Calculated properties

Compound & Space group & Method & V/N [Å³/atom] & observed \\
\hline
tetragonal Yb2TlGe2 & P4/mbm & DFT-r2SCAN & 23.7 & - \\
orthorhombic YSeI & Pmmn & HSE06+D3 & 32.9 & - \\
monoclinic Sr2CaWO6 & - & DFT-r2SCAN & 13.9 & volume = 13.84 Å³/atom (293 K, diffraction) \\
cubic Sm3GaN & Pm-3m & DFT-r2SCAN & 23.2 & - \\
TlOBr & Pmmn & r²SCAN+rVV10 & 22.9 & - \\
trigonal Li2TaN2 & P-3m1 & DFT-r2SCAN & 9.3 & - \\
LiPbF3 & R3m & DFT-r2SCAN & 12.2 & - \\
orthorhombic CsPbF3 & Amm2 & r²SCAN+rVV10 & 21.6 & CsPbF3 (Pm-3m): volume = 22.12 Å³/atom (diffraction) \\
hexagonal BaPtBi & P63/mmc & DFT-r2SCAN & 31.5 & - \\
monoclinic Li2TlBi3F16 & P2 & DFT-r2SCAN & 13.6 & - \\
wurtzite-derived Mg2SbN3 & Cmc21 & DFT-HSE06 & 13.4 & - \\
RbNi3Se4 & P6/mmm & DFT-r2SCAN & 25.5 & - \\